wurtzite CdS (P63mc) (at 3 GPa) was studied in GW (G0W0 from PBE), where its computed band gap E$_g$ equals 2.0 eV. Measurements on CdS (P63mc) at ambient pressure find a band gap of 2.42 eV. Within r²SCAN, orthorhombic YbSi (Cmcm) (+0.8% uniaxial strain along [100]) is found to have a lowest Γ-point phonon frequency excluding acoustic modes (imaginary reported as negative) of 83.78 cm^-1. Within PBE, orthorhombic CoNiF$_4$ (Cmmm) (remark: doubtful: the run may have ended in a false, metastable or unconverged electronic or spin state) is found to have an atomic volume of 12 Å^3/atom. CdCl2-type cobalt(II) chloride was studied in rev-vdW-DF2 (remark: without LO-TO splitting), where its highest-frequency Γ mode without LO–TO splitting equals 256 cm^-1. Within PET-OMAD-S (machine-learned potential), orthorhombic dicalcium silicide (Pnma) (+3.6% shear strain between [100] and [010]) is found to have a strain energy of 3.745 meV per atom and a shear stress of 1.266 GPa. Within LDA, monoclinic Mg$_3$Cu$_5$O$_8$ (Pm) is found to have a ρ$_{calc}$ of 4.878 g/cm³, an average nearest-neighbor distance of 1.917 Å, an a of 5.461 Å, a b-axis lattice constant of 3.159 Å, a length of lattice vector c of 10.23 Å and a conventional unit cell angle β of 90.03 deg. Within PW91, orthorhombic Ni$_5$AuZn$_6$ (Pmmm) (-0.5% uniaxial strain along [100]) is found to have a density of states within about 0.4 eV of the Fermi energy of 0.342 states/eV per atom. Within PBEsol, triclinic SnGe$_2$SiO$_8$ (P$\bar{1}$) is found to have a longest O bond length in the first coordination shell of 2.055 Å. Within PBEsol, trigonal LaCrTeO$_6$ (P$\bar{3}$1m) is found to have an atomic volume of 14 Å^3/atom. A nanosheet of WCrO$_6$ was studied in PBE (remark: doubtful), where its electron affinity χ equals 8.0 eV. Within r²SCAN, half-Heusler HfNiSi (+1.5% biaxial strain in the (001) plane) (remark: doubtful) is found to have an effective mass of electrons of 0.74 m_0. Within SevenNet-0 (machine-learned potential), monoclinic InPOF$_5$ (C2/m) (remark: without LO-TO splitting) is found to have a highest-frequency Γ mode without LO–TO splitting of 861 cm^-1. Within PBE, kesterite-type copper zinc tin sulfide (+4.5% uniaxial strain along [100]) is found to have a length of lattice vector c of 10.76 Å, a ρ$_{calc}$ of 4.411 g/cm³, an average nearest-neighbor distance of 2.355 Å, a smallest first-neighbour distance of zinc of 2.376 Å, a longest Zn bond length in the first coordination shell of 2.379 Å and a mean lateral strain ε$_{lat}$ of -1.639 %. In experiments on unstrained Cu2ZnSnS4 (I-4), a = 5.434, c = 10.838 Å (single crystal, off-stoichiometric, Cu/(Zn+Sn)=0.99, Zn/Sn=0.90). In experiments on unstrained Cu2ZnSnS4 (tetragonal, I-4), the density is 4.49 g/cm³ (directly measured density). Within RPBE, cubic HfO2 (Fm-3m) is found to have a computed smallest direct gap of 3.941 eV. When HfO2 (monoclinic, P21/c) is measured, the smallest direct gap is 5.61 eV (powder, 300 K, diffuse reflectance). PbCaVO4 (I4mm) was studied in PET-OMat-S (machine-learned potential) (remark: without LO-TO splitting), where its highest-frequency Γ mode without LO–TO splitting equals 563 cm^-1. orthorhombic In$_4$N$_3$As (Amm2) (-2% biaxial strain in the (010) plane) was studied in PBE, where its longest As bond length in the first coordination shell equals 2.528 Å and its strain component in the direction normal to (010) equals 1.775 %.